Within r2SCAN+rVV10, Na2CrCl4 (sodium chromium chloride) in No. 14 is found to have a theoretical density of 2.60 g/cc, a signed distance to the hull of all other phases (positive above) of 7 meV per atom and an E_coh of 3.45 eV per atom.

Within r2SCAN meta-GGA, intermetallic Sr3Pd2 in No. 164 is found to have a magnetic moment of 0.00 Bohr magnetons per atom.

KNiCrF6 (potassium nickel chromium fluoride) in No. 216 was studied in r2SCAN+U, where its cell volume per atom equals 13.4 Å³/atom.

Within r2SCAN+rVV10, CrTiO4 (chromium titanium oxide) in No. 65 is found to have a maximum magnetic moment on an individual atom of 1.83 μB, a saturation magnetization of 0.39 T, an absolute value of the spin polarization at EF of 100 % and an energy of the lowest non-ferromagnetic order relative to the ferromagnetic state of 24 meV per magnetic atom.

Tl3AlF6 (thallium hexafluoroaluminate) in No. 225 was studied in r2SCAN meta-GGA, where its cell volume per atom equals 17.4 Å³/atom.

Within r2SCAN+U, MnCrO4H2 in No. 1 is found to have a ΔHf of -1.79 eV per atom.

LiCo3CrO5 in C2 was studied in r2SCAN+U, where its ΔHf equals -1.66 eV per atom.

Within HSE06 hybrid DFT, PdSi2Se5 in No. 8 is found to have a calculated smallest direct gap of 2.34 eV.

ZrNbNi4Si4 (zirconium niobium nickel silicide) in No. 123 was studied in r2SCAN meta-GGA, where its calculated E_gap equals 0.00 eV.

Within r2SCAN+U, Na2Ni3RuO8 (sodium nickel ruthenium oxide) in No. 12 (remark: the magnetic order is undecided) is found to have a magnetic moment of 0.00 Bohr magnetons per atom.

Within r2SCAN+rVV10, CsLiWS4 in I-4 is found to have a theoretical density of 3.45 g/cc, a signed distance to the hull of all other phases (positive above) of 101 meV per atom and an E_coh of 4.33 eV per atom.

In the lab, CoO2 (Cm) shows a volume of 10.12 Å³/atom (diffraction). CoO2 in C2/m was studied in r2SCAN meta-GGA, where its cell volume per atom equals 10.2 Å³/atom.

Within HSE06 hybrid DFT, Re2Hg3O8S2 in No. 199 is found to have a calculated smallest direct gap of 4.45 eV, a calculated band gap with SOC of 4.38 eV, a theoretical density of 6.01 g/cc and a signed distance to the hull of all other phases (positive above) of 46 meV per atom.

Within r2SCAN+U, NaFe2F6 (sodium iron fluoride) in No. 3 is found to have a cell volume per atom of 12.5 Å³/atom.

Within r2SCAN+rVV10, RbNaTl2Te4 (rubidium sodium thallium telluride) in No. 97 is found to have a ΔHf of -0.58 eV per atom.

Within HSE06 hybrid DFT, Hg2CuAsS4 in No. 8 is found to have a calculated smallest direct gap of 2.13 eV and a calculated band gap with SOC of 1.99 eV.

Within r2SCAN+rVV10, BaCaCl4 (barium calcium chloride) in No. 15 is found to have a magnetic moment of 0.00 Bohr magnetons per atom.

Within r2SCAN+U+rVV10, YAcNi2O5 (yttrium actinium nickel oxide) in No. 123 is found to have a cell volume per atom of 12.0 Å³/atom.

Within r2SCAN meta-GGA, Tl2MgF4 in I4/mmm is found to have a cell volume per atom of 16.3 Å³/atom.

Within r2SCAN+rVV10, Sc2GeF8 in Pm is found to have a magnetic moment of 0.00 Bohr magnetons per atom.

Within r2SCAN meta-GGA, Sr4CuO5 in Cmcm is found to have a maximum magnetic moment on an individual atom of 0.51 μB and a saturation magnetization of 0.00 T.

intermetallic Rh4Al3 in No. 148 was studied in r2SCAN meta-GGA, where its ΔHf equals -0.95 eV per atom.

UTeSe in No. 129 was studied in DFT (PBE), where its cell volume per atom equals 26.2 Å³/atom.

Within r2SCAN meta-GGA, SrSb2 (strontium antimonide) in No. 11 is found to have a cell volume per atom of 32.5 Å³/atom.